We ran r2SCAN on Ca2FeN3 (C2/c) and found that its mean atomic volume is 13.4 Å³ per atom.
We ran r2SCAN on hexagonal lithium phosphide and found that its mean atomic volume is 14.6 Å³ per atom. When it is measured, the volume is 14.63 Å³/atom (167 K, diffraction).
We ran r²SCAN+rVV10 on B34O9S28 (#143) and found that its mean atomic volume is 13.2 Å³ per atom.
We ran r²SCAN+rVV10 on BiPtAlSe4 (#12) and found that its mean atomic volume is 26.8 Å³ per atom.